formula; symmetry; system; experiment; theory; remark; result
Ca6La6ScGa6Al6Hf6SbO48; R-3; (02-21) surface; -; DFT (r2SCAN); may be polar; surface energy γ 1.4 J/m2
palladium(II) sulfide (PdS); P42/mmc, tetragonal; (102) surface; -; DFT (r2SCAN); -; surface energy γ 0.9 J/m2
L12 Ni3Ge; -; -; -; DFT (r2SCAN); -; "crystallographic density Dx 9.37 g/cm³; decomposition energy (negative if stable) -37 meV/atom; cohesive energy 4.70 eV atom⁻¹; DOS(EF) 0.53 per eV per atom"
La2PdO4 (lanthanum palladium oxide); Cmce, orthorhombic; -; La2PdO4 (I4/mmm): density = 7.177 g/cm³ (powder, X-ray); DFT (r2SCAN); -; "crystallographic density Dx 7.05 g/cm³; cohesive energy 6.17 eV atom⁻¹"
CaAgTeF; P4/nmm, tetragonal; -; -; MPB, on r2SCAN with the gap of HSE06; -; minimum center-to-center spacing of two waveguides at a wavelength of 633 nm 623 nm
Ta2VO6; P42/mnm; -; -; DFT (r2SCAN); without LO-TO splitting; highest phonon wavenumber at q = 0 (without LO–TO splitting) 831 cm-1
NdCrOS2; C2/m, monoclinic; (001) surface; -; DFT (r2SCAN); may be polar; surface energy γ 1.2 J/m2
intermetallic CoPt2; Cmcm, orthorhombic; -; -; DFT (r2SCAN); -; "crystallographic density Dx 17.64 g/cm³; decomposition energy (negative if stable) 59 meV/atom; cohesive energy 5.46 eV atom⁻¹; DOS(EF) 0.84 per eV per atom"
bunsenite (nickel monoxide); -; -; highest zone-centre phonon = 399 cm⁻¹ (at room temperature, by infrared reflectivity, on a single crystal); r2SCAN+U+rVV10; -; "strongest IR peak position 400 cm-1; IR intensity of the strongest mode 1100 km/mol per formula unit; total integrated infrared absorption intensity per unit volume 60.71 km/mol per Å³; fraction of the total IR intensity in the strongest line 100 %; highest Γ-point phonon frequency without LO–TO splitting 400 cm-1"
SnGeAs2; R3m, rhombohedral; -; -; r2SCAN+rVV10; -; "G 22 GPa; elastic modulus 54 GPa"
SrPbMgMoO6; I-4; -; -; DFT (r2SCAN); -; "crystallographic density Dx 6.83 g/cm³; decomposition energy (negative if stable) 64 meV/atom; cohesive energy 5.33 eV atom⁻¹"
TiNiCu2; I4/mmm; (111) surface, no spin; -; DFT (r2SCAN); -; work function Φ 4.3 eV
BaMgPt2O6 (barium magnesium platinum oxide); Pnma, orthorhombic; (101) surface; -; DFT (r2SCAN); may be polar; surface energy γ 1.1 J/m2
ZnB3As3Se; R3m; temperature: 300; -; DFT (r2SCAN); -; "κL along the highest-κ direction at 300 K (r2SCAN, BTE) 27.85 W m-1 K-1; Tr(κL)/3 of the isotopically pure material at 300 K (BTE, r2SCAN functional) 23.08 W m-1 K-1; 4ph scattering rate Γ_4ph normalised by the total rate for heat-carrying modes at 300 K (BTE with r2SCAN force constants) 4.7 %; phonon mean free path at 50% cumulative lattice thermal conductivity at 300 K (BTE, r2SCAN) 74.6 nm; κL along a at 300 K (BTE, r2SCAN) 18.35 W m-1 K-1; lattice thermal conductivity along the b axis at 300 K (BTE, r2SCAN) 18.35 W m-1 K-1"
Li2Fe4B5 (lithium iron boride); Fmmm, orthorhombic; -; -; DFT-PBEsol; -; "G 91 GPa; elastic modulus 236 GPa"
InSiSe; R-3m; -; -; DFT (r2SCAN); -; total magnetic moment per atom 0.0 μB per atom